Calculated properties

Crystal  Symmetry  experimental value  Method  Remark  Result
MgGeO2(OH)2  #4  -  HSE06+D3  -  computed least direct gap 5.38 eV; density 4.39 g/cm³; energy above competing phases 42 meV/atom
TbTiVN4  Pnma  -  DFT-r2SCAN  4f levels left out  computed least direct gap 0.25 eV
K3Ag3As2  #166  -  DFT-HSE06  -  computed least direct gap 1.63 eV
Cu2MnHfS4  #9  -  r²SCAN+rVV10  -  computed least direct gap 1.30 eV
β-MnO2  P42/mnm  band gap = 0.26 eV (powder)  r²SCAN+U  -  computed least direct gap 0.72 eV
rutile-type ZrO2  -  ZrO2 (monoclinic, P21/c): smallest direct gap = 5.3 eV (electron energy loss spectroscopy)  r²SCAN+rVV10  -  computed least direct gap 4.12 eV
β-V2O5  -  V2O5 (Pmmn): smallest direct gap = 2.3 eV (powder, diffuse reflectance)  r²SCAN+U+rVV10  -  computed least direct gap 2.20 eV
Sb2TeSe2  #160  -  DFT-HSE06  -  computed least direct gap 0.64 eV